DFT results

In experiments on C3S8 (P-1) at ambient pressure, the volume is 20.98 Å³/atom (diffraction). With MACE-MPA-0+D3(BJ) (machine-learned potential), we obtain for C₃S₈ (space group P1̄, triclinic) (pressurized to 3 GPa) a volume of 17.7 Å³/atom.
With LDA, we obtain for Hf₃PtS₈ (space group P3̄m1, trigonal) (remark: doubtful: it includes the strain energy of another functional's geometry) a formation energy of -1.40 eV per atom.
With r²SCAN, we obtain for Sr₂Pd₃ZnGe₄ (space group P4̄m2, tetragonal) (+1% [001] uniaxial strain) a lattice constant a of 4.361 angstrom, a c-axis lattice parameter of 10.46 angstrom, a D_calc of 7.099 g/cm3, a mean nearest-neighbour (NN) spacing of 2.708 angstrom, a min. Ge–1NN distance of 2.545 angstrom and a longest Ge bond length in the first coordination shell of 2.576 angstrom.
With r²SCAN, we obtain for Ti₂Nb₂Ge₃ (space group R3̄m, rhombohedral) a volume of 18.0 Å³/atom.
With GGA-PBEsol, we obtain for MnFe₃PtNi₃ (space group Imm2, orthorhombic) ((001)-plane biaxial strain: -0.5%) a magnetic moment per atom of 1.51 μB/atom.
Calculations on HfS₂ (space group Pca2₁, orthorhombic) with HSE06 yield a computed direct gap Eg,dir of 2.314 eV and a hole effective mass (harmonic mean over directions) of 0.367 m_0.
Calculations on TaV₈Mo (space group C2/m, monoclinic) with GGA-PBEsol yield a volume of 13.7 Å³/atom.
With HSE06, we obtain for VFe (space group P4/nmm, tetragonal) (remark: doubtful) a computed band gap Eg of 0.00 eV.
With PBEsol+D3(BJ), we obtain for Bi2InO4F (space group C2/m) a computed direct gap Eg,dir of 2.142 eV.
Calculations on Pb3Zn2STe4 (space group R3m) (at 6 GPa) with r²SCAN yield a relative volume variation of -17.18 %.
Calculations on PtCo₂CuRuAl₅ (space group Cm, monoclinic) (-3% [010] uniaxial strain) with r²SCAN yield a density of states within about 0.2 eV of the Fermi energy of 0.525 states/eV per atom, an E_strain of 8.483 meV/atom and a σ_uniaxial (tensile > 0) of -6.256 GPa.
With SevenNet-0 (machine-learned potential), we obtain for CuGeF₆ (space group R3̄, rhombohedral) a volume of 12.5 Å³/atom.
With GGA-PBEsol, we obtain for MnPtCu₂ (space group P4/mmm, tetragonal) (pressurized to 5 GPa) a lattice constant a of 3.704 angstrom, a c-axis lattice parameter of 3.671 angstrom, a D_calc of 12.44 g/cm3, a mean nearest-neighbour (NN) spacing of 2.607 angstrom, a min. Mn–1NN distance of 2.607 angstrom and a longest Mn bond length in the first coordination shell of 2.619 angstrom.
With HSE06, we obtain for ordered Cu₂HgSi₀.₅Ge₀.₅S₂Se₂ (space group P1, triclinic) a lattice constant a of 6.676 angstrom, a unit-cell parameter b of 6.736 angstrom, a c-axis lattice parameter of 7.972 angstrom, a D_calc of 5.819 g/cm3, a mean nearest-neighbour (NN) spacing of 2.306 angstrom and a min. Ge–1NN distance of 2.240 angstrom.
Calculations on RuCoNi₂Al₆ (space group P3m1, trigonal) with SevenNet-0 (machine-learned potential) yield a volume of 14.2 Å³/atom.
With LDA, we obtain for Ni₃Ag₂In (space group C2, monoclinic) (pressurized to 10 GPa) a density of states within about 0.2 eV of the Fermi energy of 0.723 states/eV per atom.
With GGA-PBEsol, we obtain for Zr₂NbNi₄Si₄ (space group Imm2, orthorhombic) a density of states within about 0.4 eV of the Fermi energy of 0.515 states/eV per atom.
With LDA, we obtain for Au₂CdGeTe₄ (space group Amm2, orthorhombic) (remark: doubtful: it includes the strain energy of another functional's geometry) an energy difference ΔE with respect to the I4̄2m ordered configuration of 31.27 meV/atom.
With GGA-PBEsol, we obtain for MnPd8 (space group I4/mmm) (spins alternating (001) planes) a D_calc of 11.60 g/cm3 and a mean nearest-neighbour (NN) spacing of 2.701 angstrom.
Calculations on Lu₂C₂N₄O (space group C2/c, monoclinic) with GGA-PBEsol yield a volume of 11.0 Å³/atom.
In experiments on unstrained C4Cl4S3 (P-1), the volume is 21.18 Å³/atom (180 K, diffraction). Calculations on C₄Cl₄S₃ (space group P1̄, triclinic) ((001)-plane biaxial strain: -0.75%) with rVV10 yield a volume of 20.1 Å³/atom.
With GGA-PBEsol, we obtain for Sn₃CoNi₁₂ (space group P4/mmm, tetragonal) a magnetic moment per atom of 0.29 μB/atom.
With BEEF-vdW, we obtain for Ta₆PdPt (space group Pm3̄, cubic) (ε = +1.6% along [111], all other strain components zero) a density of states within about 0.2 eV of the Fermi energy of 1.085 states/eV per atom, an E_strain of 4.034 meV/atom and a σ_uniaxial (tensile > 0) of 4.642 GPa.
Calculations on ordered WS₀.₇₅Se₁.₂₅ (space group Pm, monoclinic) ((001)-plane biaxial strain: +1.6%) with GFN1-xTB (tight binding) yield a computed band gap Eg of 1.36 eV.
Calculations on In₃BP₄ (space group Amm2, orthorhombic) (keeping the Ga₃BP₄ lattice) with HSE06 yield a computed band gap Eg of 0.77 eV.
Experiment gives BaZrO3 (Pm-3m) a density of 6.23 g/cm³ (cubic perovskite, theoretical density) and a = 4.193 Å (cubic perovskite). Calculations on cubic BaZrO3 (space group Pm-3m) with GGA-PBEsol yield a D_calc of 6.277 g/cm3, a mean nearest-neighbour (NN) spacing of 2.264 angstrom, a lattice constant a of 4.182 angstrom and a mean Zr-site bond distance (CN = 6) of 2.091 angstrom.
Calculations on ordered CsSrP₀.₅As₀.₅ (space group P4mm, tetragonal) (biaxially strained by -2.25% in the (001) plane, cell otherwise fixed) with HSE06 yield a computed direct gap Eg,dir of 2.049 eV, an E_strain of 6.451 meV/atom and an average in-plane normal stress (+ tensile, − compressive) of -1.112 GPa.
With GGA-PBEsol, we obtain for SrRuTeO₆ (space group P312, trigonal) (biaxially strained by -2.25% in the (0001) plane, cell otherwise fixed) a maximum local spin moment of 1.214 μB, an E_strain of 15.40 meV/atom and an average in-plane normal stress (+ tensile, − compressive) of -8.142 GPa.
Calculations on Hf₂ZnAl (space group Pmmm, orthorhombic) with r²SCAN+D3(BJ)-ATM+SOC yield a formation energy of -0.29 eV per atom.
With PET-OMat-S (machine-learned potential), we obtain for Sc₃As₂S (space group P6₃/mmc, hexagonal) a volume of 19.9 Å³/atom.
With PET-OMat-S (machine-learned potential), we obtain for FeCoNi₆B₄ (space group Amm2, orthorhombic) (pressurized to 8 GPa) a volume of 8.5 Å³/atom.
Measurements on Cu3Au (Pm-3m) find a Debye temperature of 284 K. With optB86b-vdW, we obtain for L12 Cu₃Au (space group Pm3̄m, cubic) a VRH Poisson's ratio of 0.353, a polycrystalline longitudinal sound velocity of 4.251 km s⁻¹, a vt (polycrystal) of 2.026 km s⁻¹ and a Debye temperature from elastic constants of 287.2 K.